- MAX-phase Nb2GaC: PET-OMat-S (machine-learned potential) isotropic shear modulus μ (Hill approximation) 96.76 GPa, E_Hill 244.8 GPa, C11 286.0 GPa, C12 96.09 GPa, C13 134.9 GPa, C33 260.8 GPa
- orthorhombic ScMnNi2P2 in Pmn21, orthorhombic: SevenNet-0 (machine-learned potential) isotropic shear modulus μ (Hill approximation) 52.02 GPa, E_Hill 139.2 GPa
- tetragonal NiPd in P4mm, tetragonal: MEAM (force field) isotropic shear modulus μ (Hill approximation) 65.81 GPa, E_Hill 176.8 GPa, largest normal-mode wavenumber at the simulation cell's Brillouin-zone center 266.4 cm^-1, energy measured from that of the P4/mmm ordering with an unlike-pair fraction of 22% -8.989 meV atom⁻¹, ν (Hill average) 0.343, longitudinal wave velocity of the polycrystalline aggregate 5.114 km s⁻¹
- R8 Ge: PET-OMAD-S (machine-learned potential) isotropic shear modulus μ (Hill approximation) 36.78 GPa, E_Hill 91.19 GPa, total energy per atom referenced to the hexagonal diamond (lonsdaleite) phase 104.2 meV atom⁻¹, ν (Hill average) 0.240, theoretical Vickers hardness (Hv, empirical model) 5.553 GPa, longitudinal wave velocity of the polycrystalline aggregate 4.262 km s⁻¹; vs experimental value: Ge (Fd-3m): shear modulus = 55.3 GPa, Young's modulus = 138 GPa, microindentation hardness = 7.644 GPa, longitudinal speed of sound = 5400 m/s (low frequency); Ge (diamond cubic, Fd-3m): Poisson's ratio = 0.278 (125 to 375 K)
- trigonal CoCuAl3 in P3m1, trigonal: PET-OMat-S (machine-learned potential) isotropic shear modulus μ (Hill approximation) 76.54 GPa, E_Hill 189.2 GPa, C11 214.6 GPa, C12 79.16 GPa, C13 57.48 GPa, C33 259.8 GPa
- cubic LiAu3 in Pm-3m, cubic: GGA-PBEsol isotropic shear modulus μ (Hill approximation) 35.45 GPa, E_Hill 97.50 GPa, C11 161.3 GPa, C12 114.4 GPa, C44 46.76 GPa, ν (Hill average) 0.375
- Sc2O3 in P-3m1: PET-OMat-S+D3(BJ) (machine-learned potential) (remark: doubtful: the cell is unstable against strain in DFT) isotropic shear modulus μ (Hill approximation) 38.64 GPa, E_Hill 108.1 GPa, C11 290.3 GPa, C12 167.2 GPa, C13 129.2 GPa, C33 207.8 GPa; vs experimental value: Sc2O3 (Ia-3): shear modulus = 90.52 GPa (sonic resonance), Young's modulus = 241.24 GPa (ceramic, transparent, low porosity)
- cubic ordered GaAs0.25Sb0.75 in P-43m, cubic: GGA-PBE isotropic shear modulus μ (Hill approximation) 29.50 GPa, E_Hill 72.54 GPa, C11 70.41 GPa, C12 31.84 GPa, C44 39.22 GPa
- orthorhombic FeCo2Ga in Cmmm, orthorhombic: SevenNet-0 (machine-learned potential) isotropic shear modulus μ (Hill approximation) 42.15 GPa, E_Hill 116.8 GPa, ν (Hill average) 0.386, longitudinal wave velocity of the polycrystalline aggregate 5.146 km s⁻¹, polycrystalline shear wave velocity 2.217 km s⁻¹, Debye temperature from elastic constants 327.7 K
- tetragonal Fe2Co3Pt7Ni2 in P4mm, tetragonal: SevenNet-0 (machine-learned potential) isotropic shear modulus μ (Hill approximation) 61.53 GPa, E_Hill 168.0 GPa, C11 308.6 GPa, C12 161.6 GPa, C13 166.9 GPa, C33 268.4 GPa
- CoCu in P-6m2: MACE-MPA-0 (machine-learned potential) isotropic shear modulus μ (Hill approximation) 64.50 GPa, E_Hill 169.5 GPa, largest normal-mode wavenumber at the simulation cell's Brillouin-zone center 242.0 cm^-1, ΔE vs. P63/mmc order -78.32 meV atom⁻¹
- trigonal YLuGaN3 in P3m1, trigonal: PET-OMAD-S (machine-learned potential) isotropic shear modulus μ (Hill approximation) 52.09 GPa, E_Hill 142.5 GPa, C11 289.0 GPa, C12 151.6 GPa, C13 107.8 GPa, C33 304.1 GPa
- orthorhombic FeCo2Ni in Pmm2, orthorhombic: MACE-MPA-0 (machine-learned potential) isotropic shear modulus μ (Hill approximation) 70.59 GPa, E_Hill 186.8 GPa, ν (Hill average) 0.323, longitudinal wave velocity of the polycrystalline aggregate 5.597 km s⁻¹, polycrystalline shear wave velocity 2.862 km s⁻¹, Debye temperature from elastic constants 426.7 K
- Hg4SSe2Te in Cm: PET-OMAD-S (machine-learned potential) isotropic shear modulus μ (Hill approximation) 12.69 GPa, E_Hill 34.99 GPa, ν (Hill average) 0.378, longitudinal wave velocity of the polycrystalline aggregate 2.857 km s⁻¹, polycrystalline shear wave velocity 1.264 km s⁻¹, Debye temperature from elastic constants 137.8 K
- Li5ScN2Te in P4/mmm: DFT-LDA isotropic shear modulus μ (Hill approximation) 35.56 GPa, E_Hill 88.22 GPa, C11 105.8 GPa, C12 34.07 GPa, C13 18.62 GPa, C33 159.5 GPa
- tetragonal AgCu11Al4 in P-4m2, tetragonal: PET-OMAD-S (machine-learned potential) isotropic shear modulus μ (Hill approximation) 47.80 GPa, E_Hill 127.9 GPa, C11 156.3 GPa, C12 119.0 GPa, C13 117.5 GPa, C33 161.7 GPa
- monoclinic ZrGeO4 in P21/c, monoclinic: rigid-ion Morse (force field) isotropic shear modulus μ (Hill approximation) 135.3 GPa, E_Hill 346.7 GPa, ν (Hill average) 0.281, longitudinal wave velocity of the polycrystalline aggregate 8.813 km s⁻¹, polycrystalline shear wave velocity 4.861 km s⁻¹, Debye temperature from elastic constants 724.9 K
- tetragonal BaAl4Si3 in P4/mmm, tetragonal: PET-MAD-S 1.6 (machine-learned potential) isotropic shear modulus μ (Hill approximation) 20.66 GPa, E_Hill 54.49 GPa, C11 85.26 GPa, C12 44.17 GPa, C13 32.99 GPa, C33 67.33 GPa
- tetragonal Sr2CdFeO4 in I4/mmm, tetragonal: PET-OMat-S (machine-learned potential) isotropic shear modulus μ (Hill approximation) 52.10 GPa, E_Hill 129.2 GPa, C11 231.9 GPa, C12 42.29 GPa, C13 23.82 GPa, C33 132.6 GPa
- Co in I4/mmm: EAM (force field) (remark: doubtful: it relaxed to a cell whose proportions differ from the given one's by over 8%) isotropic shear modulus μ (Hill approximation) 55.39 GPa, E_Hill 152.3 GPa, ν (Hill average) 0.375, longitudinal wave velocity of the polycrystalline aggregate 5.606 km s⁻¹, polycrystalline shear wave velocity 2.508 km s⁻¹, Debye temperature from elastic constants 377.4 K; vs experimental value: Co (P63/mmc): Poisson's ratio = 0.32 (single crystal, Voigt-Reuss average of measured single-crystal constants), longitudinal speed of sound = 5.827 km/s (298 K), transverse speed of sound = 3.1 km/s (293 K); Co (hcp, P63/mmc): Young's modulus = 206 GPa; Co (α): Debye temperature = 445 K; Co (ε, hexagonal, P63/mmc): shear modulus = 76 GPa
- BAl3AsSb3 in R3m: SevenNet-l3i5 (machine-learned potential) isotropic shear modulus μ (Hill approximation) 25.38 GPa, E_Hill 66.64 GPa, C11 91.66 GPa, C12 37.01 GPa, C13 42.57 GPa, C33 109.5 GPa
- TaMoN2 in P-6m2: PET-OMat-S (machine-learned potential) isotropic shear modulus μ (Hill approximation) 183.1 GPa, E_Hill 468.3 GPa, C11 597.7 GPa, C12 212.5 GPa, C13 221.8 GPa, C33 675.5 GPa
- orthorhombic GeZr2O6 in C222, orthorhombic: rigid-ion Morse (force field) isotropic shear modulus μ (Hill approximation) 7.88 GPa, E_Hill 22.94 GPa, ν (Hill average) 0.456, longitudinal wave velocity of the polycrystalline aggregate 5.968 km s⁻¹, polycrystalline shear wave velocity 1.702 km s⁻¹, Debye temperature from elastic constants 200.8 K
- orthorhombic AlTaNbMo3 in Cmm2, orthorhombic: PET-OMat-S (machine-learned potential) isotropic shear modulus μ (Hill approximation) 59.87 GPa, E_Hill 163.0 GPa, ν (Hill average) 0.362, longitudinal wave velocity of the polycrystalline aggregate 5.282 km s⁻¹, polycrystalline shear wave velocity 2.460 km s⁻¹, Debye temperature from elastic constants 324.1 K
- monoclinic ScGa2AlO6 in Cm, monoclinic: SevenNet-0 (machine-learned potential) isotropic shear modulus μ (Hill approximation) 66.40 GPa, E_Hill 174.3 GPa
- MnFe2Ni9 in P-3m1: PET-OMat-S (machine-learned potential) isotropic shear modulus μ (Hill approximation) 93.77 GPa, E_Hill 239.4 GPa, C11 331.6 GPa, C12 115.5 GPa, C13 88.56 GPa, C33 358.2 GPa
- trigonal ordered In0.5Ga0.5N in P3m1, trigonal: GGA-PBEsol isotropic shear modulus μ (Hill approximation) 71.20 GPa, E_Hill 185.1 GPa, C11 249.3 GPa, C12 106.6 GPa, C13 93.17 GPa
- B20 RhSi: GGA-PBEsol isotropic shear modulus μ (Hill approximation) 95.41 GPa, E_Hill 253.6 GPa, C11 361.4 GPa, C12 189.9 GPa, C44 102.5 GPa, ν (Hill average) 0.329
- tetragonal BaSrBiCl in P4/mmm, tetragonal: r²SCAN isotropic shear modulus μ (Hill approximation) 17.53 GPa, E_Hill 43.70 GPa, C11 52.33 GPa, C12 24.60 GPa, C13 5.78 GPa, C33 81.87 GPa
- GaAlNP in Pmm2: MACE-MPA-0 (machine-learned potential) isotropic shear modulus μ (Hill approximation) 44.62 GPa, E_Hill 116.6 GPa
- tetragonal BaAg2Se2 in I4/mmm, tetragonal: PET-OMat-S (machine-learned potential) isotropic shear modulus μ (Hill approximation) 17.43 GPa, E_Hill 46.57 GPa, C11 81.33 GPa, C12 25.24 GPa, C13 33.79 GPa, C33 76.99 GPa
- ScBi2FeO6 in R3: PET-OMat-S (machine-learned potential) (remark: not the ground state) isotropic shear modulus μ (Hill approximation) 48.44 GPa, E_Hill 125.6 GPa, C11 205.5 GPa, C12 104.5 GPa, C13 49.84 GPa, C33 141.6 GPa